Simulation summary

According to PET-OMat-S (machine-learned potential), ZrCr$_{3}$N$_{4}$ (Cmmm) (remark: not the ground state) has a lowest optical phonon at the zone centre (negative if imaginary) of 120.3 cm⁻¹.
At the LDA level, SnBiBr (P3m1) shows a mean Fermi velocity of 4.096 10⁵ m/s.
According to PBE, CdZnS$_{2}$ (R3m) (-2.4% uniaxial strain along [0001], other dimensions held) has a mean electron effective mass of 0.15 m_e.
At the PBEsol level, HfTi$_{2}$VO$_{8}$ (Pmmm) (-2% uniaxial strain along [001]) shows a calculated band gap of 0.00 eV.
At the PBE level, Bi$_{2}$FeAlO$_{6}$ (R3) (+1.5% biaxial strain in the (0001) plane) (remark: doubtful) shows a hole mass (harmonic mean over directions) of 4.427 m_e.
According to GFN1-xTB (tight binding), W$_{4}$S$_{3}$Se$_{5}$ (P3m1) (+1.5% uniaxial strain along [0001]) (remark: doubtful) has a hole mass (harmonic mean over directions) of 0.814 m_e.
At the PET-MAD-S 1.6+D3(BJ) (machine-learned potential) level, W2MoS5Se (Cm) (-1% uniaxial strain along [010]) shows a volume of 18.1 Å³/atom.
At the PBE level, RuCoPtSi$_{6}$ (I4mm) (remark: doubtful: it includes the strain energy of another functional's geometry) shows a formation energy of -0.39 eV/atom.
At the PET-OMat-S (machine-learned potential) level, CrNbO$_{4}$ (Cmmm) (on the lattice of TiNbO4) (remark: without LO-TO splitting) shows a highest zone-center phonon frequency of 736 cm-1.
At the r2SCAN level, VW$_{2}$MoSi$_{8}$ (P4/mmm) shows a density of states within about 0.4 eV of the Fermi level of 0.206 states/eV per atom.
According to PBEsol, Ca$_{2}$Bi$_{2}$O$_{5}$ (P2$_{1}$/c) has a mean electron effective mass of 0.79 m_e.
At the rigid-ion Morse (force field) level, ZrSnO4 (Cmmm) (-3% biaxial strain in the (010) plane) shows a lowest optical phonon at the zone centre (negative if imaginary) of 109.1 cm⁻¹.
At the PBEsol level, BaSrZr$_{2}$O$_{6}$ (P4/mmm) shows a formation energy of -3.38 eV/atom.
According to optB88-vdW, MoP (P-6m2) (+2.4% biaxial strain in the (0001) plane, other dimensions held) (remark: without LO-TO splitting) has a highest zone-center phonon frequency of 370 cm-1. As measured, unstrained MoP (P-6m2) has a highest zone-centre phonon of 409 cm⁻¹ (single crystal, Raman at room temperature).
According to PET-OMat-S (machine-learned potential), ScInGaN$_{3}$ (Imm2) (+2.4% biaxial strain in the (001) plane) has a volume of 14.3 Å³/atom.
According to PBEsol, rock-salt SnS has a longitudinal speed of sound in a polycrystal of 4.482 km/s, a transverse speed of sound in a polycrystal of 2.513 km/s and an elastic Debye temperature of 290.1 K. Experiment gives SnS (Pnma) a longitudinal speed of sound of 3715 m/s (ultrasonic pulse echo), a transverse speed of sound of 1701 m/s (ultrasonic pulse echo) and a Debye temperature of 198 K (from elastic constants, ultrasonic pulse echo).
At the PBE level, ScF3 (Pm-3m) shows a shear modulus (Hill average) of 41.06 GPa, a Young's modulus (Hill average) of 106.9 GPa, an elastic constant C11 of 232.9 GPa, an elastic constant C12 of 18.15 GPa and an elastic constant C44 of 18.71 GPa.
At the PBE level, LaPdRuSn$_{2}$ (I-4m2) (-0.8% uniaxial strain along [001]) shows a lattice constant a of 4.476 Å, a lattice constant c of 11.38 Å, a density of 8.504 g/cm³, a mean distance to the nearest neighbour of 2.806 Å, a shortest distance from La to its first shell of neighbours of 3.481 Å and a longest distance from La to its first shell of neighbours of 3.620 Å.
At the PBE level, Fe2GaO4 (Imma) (-1.2% biaxial strain in the (001) plane) shows a lattice constant a of 5.763 Å, a lattice constant b of 5.958 Å, a lattice constant c of 8.645 Å, a density of 5.492 g/cm³, a mean distance to the nearest neighbour of 1.959 Å and a shortest distance from O to its first shell of neighbours of 1.900 Å.
At the SCAN level, CoPt$_{2}$NiSi$_{2}$ (R3m) (at 6 GPa) shows a calculated band gap of 0.00 eV.
At the PBEsol level, B2 AuZn (Pm-3m) (-1.2% biaxial strain in the (001) plane) (remark: without LO-TO splitting) shows a highest zone-center phonon frequency of 150 cm-1.
At the PBEsol level, TiGaSb (Fdd2) shows a density of states within about 0.2 eV of the Fermi level of 0.387 states/eV per atom.
At the PBEsol level, LuYNi$_{4}$Si$_{4}$ (C2/m) (-1.5% biaxial strain in the (001) plane) shows a density of states within about 0.2 eV of the Fermi level of 0.581 states/eV per atom, an energy relative to the unstrained cell of 6.136 meV/atom and a mean in-plane stress, positive in tension of -4.659 GPa.
According to rev-vdW-DF2, SnZnS$_{2}$ (P-6m2) (at 1 GPa) has a volume of 26.1 Å³/atom.
At the PET-OMat-S (machine-learned potential) level, Ti$_{3}$CoSi$_{3}$Ge (Pm) shows a volume of 14.5 Å³/atom.
According to r2SCAN, ZrNb$_{2}$N$_{3}$ (Immm) (-2% biaxial strain in the (001) plane) has a density of states within about 0.2 eV of the Fermi level of 0.292 states/eV per atom, an energy relative to the unstrained cell of 15.54 meV/atom and a mean in-plane stress, positive in tension of -11.29 GPa.
At the HSE06@PBE level, BaSrLaRuO$_{6}$ (R3) (-4.5% biaxial strain in the (0001) plane, other dimensions held) shows a largest spin moment on one atom of 1.983 μB.
At the r2SCAN level, Ni4TiGeO8 (F-43m) (remark: not the ground state) shows a formation energy of -1.80 eV/atom.
According to PBEsol, Li$_{2}$NbBiSe$_{6}$ (R-3) has a lattice constant a of 6.330 Å, a lattice constant c of 19.21 Å, a density of 5.902 g/cm³, a mean distance to the nearest neighbour of 2.597 Å, a shortest distance from Nb to its first shell of neighbours of 2.559 Å and a longest distance from Nb to its first shell of neighbours of 2.559 Å.
At the HSE06@PBE level, Zn$_{2}$SeTe (P3m1) (+1.5% shear strain between [1-100] and [0001]) shows a calculated smallest direct gap of 1.355 eV. As measured, unstrained ZnSe0.5Te0.5 (alloy, F-43m) has a band gap of 2.3 eV.
At the PBE level, Hf3N4 (Fd-3m) shows a bulk modulus of 214 GPa. When Hf3N4 (cubic (c-Hf3N4), I-43d) is measured, the bulk modulus is 227 GPa.
According to PET-MAD-S 1.6 (machine-learned potential), WMo (Cmmm) has a volume of 15.9 Å³/atom.